Calculated properties

crystal  space group  case  method  remark  result  measured
titanium dioxide-II  -  -0.5% equibiaxial strain in (010)  GFN1-xTB (tight binding)  -  volume 9.1 Å3/atom  unstrained TiO2 (P42/mnm): volume 10.39 Å³/atom (300 K, diffraction)
3R-MoS2  R3m  +2.4% uniaxial strain along [11-20], other dimensions held  PBE+D3(BJ)  -  calculated E_gap 0.74 eV  -
ZrSnS4  -  sheet  GGA-PBE  -  mean distance to the closest neighbouring atom 2.571 angstrom; thickness t measured between outermost atomic centres 2.931 angstrom; lattice parameter along the a axis 3.678 angstrom; lattice constant b 6.477 angstrom; Zr-site bond length averaged over the 6 nearest neighbours 2.590 angstrom  -
orthorhombic CSi2  Imma  -  GGA-PBEsol  -  DOS within ~0.2 eV of E_F 0.170 states/eV per atom  -
orthorhombic Na2Te3  Cmce  -  GGA-PBEsol  -  directional harmonic mean hole mass ⟨1/m_h*⟩⁻¹ 0.419 m0  -
cubic lead titanate  -  -  HSE06 hybrid DFT  -  calculated E_gap 2.51 eV  -
orthorhombic Sn2GeC2  Imm2  -  r2SCAN meta-GGA  -  E_form 0.74 eV atom⁻¹  -
cubic nickel germanate  Fd-3m  -  PET-OMat-S (machine-learned potential)  -  volume 10.3 Å3/atom  -
monoclinic Ta3VO10  Pm  -  r2SCAN meta-GGA  -  d_min(V–first shell) 1.604 angstrom; distance from V to its farthest first-shell neighbor 1.749 angstrom  -
tetragonal Ba2LaAu3O6  P4/mmm  -  MACE-MPA-0 (machine-learned potential)  without LO-TO splitting  highest phonon wavenumber at q = 0 (without LO–TO splitting) 565 cm^-1  -
zirconium disulfide  -  nanosheet  HSEsol  -  IP 7.08 eV  -
monoclinic CdHgCl4  C2/m  -  DFT-LDA  -  compression modulus 32 GPa  -
fcc aluminum  -  under an applied pressure of 12 GPa  GGA-PBEsol  -  DOS within ~0.2 eV of E_F 0.354 states/eV per atom; ⟨v_F⟩ 14.69 10⁵ m/s  -
rhombohedral PbSi4C5  R3m  +0.5% strain applied along the [0001] axis  GGA-PBE  -  volume 12.0 Å3/atom  -
tetragonal SnGe  I-4m2  +2.4% equibiaxial strain in (001)  DFT-LDA  -  DOS within ~0.2 eV of E_F 0.144 states/eV per atom  -
rhombohedral AgInSSe  R3m  -  PBE+D3(BJ)  doubtful: it includes the strain energy of another functional's geometry  E_form -0.41 eV atom⁻¹  -
rhombohedral LiInPI  R3m  -  PBE+D3(BJ)  -  calculated density 4.815 g/cm³; mean distance to the closest neighbouring atom 2.692 angstrom; lattice parameter along the a axis 4.056 angstrom; lattice constant c 20.30 angstrom; I-site bond length averaged over the 3 nearest neighbours 2.846 angstrom  -
orthorhombic Al5NP4  Imm2  -  GGA-PBE  -  E_form -0.65 eV atom⁻¹  -
δ-titanium hydride  Fm-3m  under an applied pressure of 4.5 GPa  rev-vdW-DF2  -  calculated E_gap 0.00 eV  TiH2 (Fm-3m) at ambient pressure: band gap 0 eV (metallic, no gap)
In4Au3P7  R3m  -  PET-MAD-S 1.6 (machine-learned potential)  -  G_VRH 19.35 GPa; VRH-averaged elastic modulus E 53.61 GPa; stiffness matrix element C11 116.8 GPa; stiffness matrix element C12 67.83 GPa; stiffness matrix element C13 53.84 GPa; stiffness matrix element C33 118.2 GPa  -
MgCd2ZnS4  Pmmm  at 3 GPa  HSE06 hybrid DFT  -  calculated direct band gap 1.402 eV  -
Ba3HfTi2O9  Amm2  -  r2SCAN meta-GGA  -  effective mass of electrons 0.97 m0  -
orthorhombic ScCdInO4  Imma  [100] axis strained by +3%, remaining dimensions unchanged  GGA-PBE  -  effective mass of electrons 0.25 m0  -
cubic BaTiO3  Pm-3m  +1.5% uniaxial strain along [110], other dimensions held  r2SCAN meta-GGA  -  calculated E_gap 2.09 eV  unstrained BaTiO3 (Pm-3m): band gap 3.41 eV (thermal gap from high-temperature equilibrium conductivity (above 600 C), conductivity minimum vs PO2)